L10 NiFe (space group P4/mmm) (-1.5% uniaxial strain along [100]) was studied in EAM (force field) (remark: not the ground state), where its volume equals 10.3 Å3/atom. Measurements on unstrained NiFe (P4/mmm) find a volume of 11.49 Å³/atom (diffraction).